Calculations on Pr2MgAu5Hg2 (R-3m, no. 166) with PBEsol, Reuss's bound at 300 K yield a Reuss bulk modulus at 300 K by PBEsol of 86.2 GPa.
Calculations on LiCu2Zn3 (P-3m1, no. 164) with PBEsol, Reuss's bound at 300 K yield a Reuss bulk modulus at 300 K by PBEsol of 95 GPa.
Calculations on La3Lu (Pm-3m, no. 221) with PBEsol, Reuss's bound at 300 K yield a Reuss bulk modulus at 300 K by PBEsol of 32.1 GPa.
Calculations on MgZnMo3N5 (P3m1, no. 156) with PBEsol, Reuss's bound at 300 K yield a Reuss bulk modulus at 300 K by PBEsol of 267.9 GPa.
With PBEsol, Reuss's bound at 300 K, we obtain for MgSc2S4 (Fd-3m) a Reuss bulk modulus at 300 K by PBEsol of 72.6 GPa.
Calculations on LaCuSi (P63/mmc) with PBEsol, Reuss's bound at 300 K yield a Reuss bulk modulus at 300 K by PBEsol of 84.9 GPa.
With PBEsol, Reuss's bound at 300 K, we obtain for SmHfN2 (R-3m, no. 166) a Reuss bulk modulus at 300 K by PBEsol of 211 GPa.
With PBEsol, Reuss's bound at 300 K, we obtain for rock-salt ScSb (Fm-3m) a Reuss bulk modulus at 300 K by PBEsol of 70 GPa. Measurements on it find a bulk modulus of 58 GPa.
With PBEsol, Reuss's bound at 300 K, we obtain for YB2C2 (P4/mbm, no. 127) a Reuss bulk modulus at 300 K by PBEsol of 155.2 GPa. In experiments on YB2C2 (P4/mbm), the bulk modulus is 116 GPa (polycrystal).
With PBEsol, Reuss's bound at 300 K, we obtain for ThU3B8 (P6/mmm) a Reuss bulk modulus at 300 K by PBEsol of 193.1 GPa.
With PBEsol, Reuss's bound at 300 K, we obtain for La3DyC8 (P4/mmm, no. 123) a Reuss bulk modulus at 300 K by PBEsol of 97.9 GPa.
With PBEsol, Reuss's bound at 300 K, we obtain for YNiN (P42/mmc) a Reuss bulk modulus at 300 K by PBEsol of 149.2 GPa.